compound, symmetry, system, functional, remark, result, expt.
MgSiP2, P3m1, -, r2SCAN meta-GGA, doubtful: the gap is so narrow that the bands may be crossed or inverted, computed direct band gap 0.056 eV, "MgSiP2 (chalcopyrite, I-42d): band gap = 2.34 eV (UV-vis-NIR transmittance)"
pyrite-type ruthenium dioxide, -, -, DFT (PBEsol), -, electronic DOS in a window of about ±0.4 eV centered on the Fermi energy 0.541 states/eV per atom; Hill shear modulus 162.2 GPa; E_VRH 415.2 GPa; elastic stiffness coefficient c11 505.2 GPa; elastic stiffness coefficient c12 218.1 GPa; elastic stiffness coefficient c44 176.1 GPa, C44 = 144 GPa (Brillouin scattering)
MoS2 (molybdenum disulfide), -, "2D slab, biaxial strain ε∥ = +3.6%", GLLB-SC, -, computed band-gap energy 1.25 eV, -
CoPd, P3m1, -, DFT (PBE), -, total magnetic moment per atom 1.06 μB per atom, CoPd (phase not stated): saturation moment per atom = 1.16 μB
ErMn6Sn4Ge2, P6/mmm, -, DFT (PBE), -, formation energy -0.21 eV per atom, -
HfVS4, -, "2D slab, uniaxially strained in-plane by -1.6%, normal to a shortest lattice vector", DFT (PBEsol), -, electronic DOS in a window of about ±0.2 eV centered on the Fermi energy 0.474 states/eV per atom; spin polarisation of the electronic states near the Fermi level 71.17 %; largest on-site spin moment 0.952 Bohr magnetons; strain-induced change in total energy 2.148 meV per atom; uniaxial membrane stress (negative in compression) -1.239 N/m, -
NbMoSe3S, P3m1, "(0001) biaxial strain, ε = -1.5%", PBE+D3(BJ), -, εzz (z normal to the (0001) plane) 0.496 %, -
B1 scandium nitride, -, "-3% equibiaxial strain in (001), other strain components zero", PET-OMat-S (machine-learned potential), without LO-TO splitting, highest-frequency Γ mode without LO–TO splitting 370 1/cm, "ScN (Fm-3m): highest zone-centre phonon = 340.7 cm⁻¹ (film, spectroscopic ellipsometry)"
TiPd austenite, -, -, BLYP, -, electronic DOS in a window of about ±0.2 eV centered on the Fermi energy 1.628 states/eV per atom; average electron speed at the Fermi level 3.425 10⁵ m/s, -
NaGdGa6, P4/mmm, -, DFT (PBE), -, total magnetic moment per atom 0.88 μB per atom, -
In2O3 (indium oxide), R-3m, -, DFT (PBEsol), -, crystallographic density Dx 3.315 g cm⁻³; mean nearest-neighbour distance 1.947 Å; a 6.740 Å; average nearest-neighbor distance at the 3-coordinate In site 1.947 Å, "In2O3 (D5_3, Ia-3): density = 7.179 g/cm³"
HfSiC2, Cm, "(001) biaxial strain, ε = -3%", DFT-LDA, -, mean atomic volume 11.2 Å³ per atom, -
W3ZrO8, P2/m, -, PET-OMAD-S (machine-learned potential), without LO-TO splitting, highest-frequency Γ mode without LO–TO splitting 725 1/cm, -
NiCu2Zn, P4/mmm, -, DFT-LDA, -, mean atomic volume 11.0 Å³ per atom, volume = 12.01 Å³/atom (diffraction)
Mo3WSi8, Immm, -, DFT (PBEsol), doubtful: it includes the strain energy of another functional's geometry, formation energy -0.56 eV per atom, -
zinc-blende AlP, F-43m, +1.2% uniaxial strain along [110], DFT-LDA, -, hole effective mass (harmonic mean over directions) 0.345 m_0; strain-induced change in total energy 1.091 meV per atom; applied uniaxial stress (σ > 0 for tension) 1.484 GPa, -
Pt3Te2, -, "2D slab, biaxial strain ε∥ = -1%", PBEsol+SOC, doubtful, electronic DOS in a window of about ±0.2 eV centered on the Fermi energy 0.374 states/eV per atom, -
Ru2PtPd2Ni3, Pmm2, -, DFT (PBEsol), -, crystallographic density Dx 12.74 g cm⁻³; mean nearest-neighbour distance 2.584 Å; a 3.648 Å; b lattice parameter 3.761 Å; c-axis length 7.468 Å; average nearest-neighbor distance at the 12-coordinate Ru site 2.627 Å, -
Ti3Co2NiSi3, Amm2, uniaxial strain ε = +3% along [100], DFT (PBEsol), -, mean atomic volume 12.8 Å³ per atom, -
La2ScHf, Pmm2, -, PET-OMat-S (machine-learned potential), -, mean atomic volume 29.0 Å³ per atom, -
Ba2HgZnO4, P4/mmm, "(001) biaxial strain, ε = +2%", DFT-LDA, doubtful: the gap is so narrow that the bands may be crossed or inverted, computed band-gap energy 0.04 eV, -
In3AlO6, Cm, -, MACE-MPA-0 (machine-learned potential), -, bulk elastic modulus 110 GPa, -
Sn3Se2O4, C2, -, DFT (PBE), -, crystallographic density Dx 4.134 g cm⁻³; mean nearest-neighbour distance 2.096 Å; a 6.118 Å; b lattice parameter 11.77 Å; c-axis length 6.451 Å; conventional unit cell angle β 91.08 degrees, -
MnTi2O5, Cmcm, -, r2SCAN meta-GGA, -, total magnetic moment per atom 0.00 μB per atom, -
Ta2VC3, Immm, -, RPBE, -, electronic DOS in a window of about ±0.2 eV centered on the Fermi energy 0.427 states/eV per atom, -
Mo4Cr4CN7, P3m1, "(0001) biaxial strain, ε = -2%", MACE-MPA-0 (machine-learned potential), -, strain-induced change in total energy 16.37 meV per atom; average of the two in-plane principal stresses (tension taken as positive) -14.44 GPa, -
HfCoNiSi2, I-4m2, uniaxial strain ε = -0.5% along [110], DFT (PBEsol), -, average lateral strain 0.124 %, -
Cs4ClBr3, Cmmm, -, PET-MAD-S 1.6 (machine-learned potential), -, mean atomic volume 39.1 Å³ per atom, -
Pb2SrP2O8, R-3m, on the lattice of Ba2SrP2O8, DFT (PBEsol), -, CBM effective mass 0.60 m_0, -
TbVB4, Pbam, -, DFT (PBE), -, formation energy -0.70 eV per atom, -
MgGaAlSe4, I-4, at 4 GPa, r2SCAN meta-GGA, -, lowest ω_opt(Γ) (< 0 if imaginary) 85.32 1/cm; mean high-frequency relative permittivity 5.653; directionally averaged long-wavelength refractive index 2.378; birefringence n∥ − n⊥ relative to the optic axis 0.039, -
B2 NbRu, Pm-3m, -, DFT (PBEsol), -, mean atomic volume 15.5 Å³ per atom, volume = 16.14 Å³/atom (diffraction)